[r²SCAN] K4NiO4 (space group C2/m), spins alternating (010) planes: magnetization M = 0.00 μB per atom
[r2SCAN+rVV10] CrSe2Te4W2 (space group P3m1), opposite spins on successive (10-10) layers: magnetization M = 0.00 μB per atom
[HSE06] Li2MnSe4Zr (space group P2/m), opposite spins on successive (010) layers: magnetization M = 0.00 μB per atom
[HSE06] MnCu4S5 (space group I-4), -1% biaxial strain in the (001) plane: magnetization M = 0.10 μB per atom
[HSE06] Pd6Ni (space group C2/m): magnetization M = 0.48 μB per atom
[rSCAN] MnNi6In (space group P4/mmm): magnetization M = 0.80 μB per atom
[r²SCAN] CoCu4Pd (space group Pmmm): magnetization M = 0.30 μB per atom
[HSE06] Co7Ir2Y3 (space group R-3m): magnetization M = 1.04 μB per atom
[mTASK] UAs (space group P63/mmc), started as NiAs type: magnetization M = 1.50 μB per atom
[HISS] MnNiSi (space group P6_3/mmc): magnetization M = 1.36 μB per atom [measured: MnNiSi (Pnma): saturation moment per atom 0.8733 μB (saturation magnetization)]
[OFR2] Co4Ga2IrNi (space group R-3m): magnetization M = 0.87 μB per atom
[rev-vdW-DF2] MnTe4Ti (space group C2/m), external pressure of 6 GPa: magnetization M = 0.39 μB per atom
[PBEsol+SOC] AlFe (space group Pm-3m): magnetization M = 0.33 μB per atom
[MN15-L] L12 Fe3Ga, uniaxial strain ∥ [111]: -2.25%: magnetization M = 1.93 μB per atom
[r²SCAN] Ag2IrNi (space group I4/mmm): magnetization M = 0.39 μB per atom
[r²SCAN] Ba3Ni2O5 (space group Immm): magnetization M = 0.10 μB per atom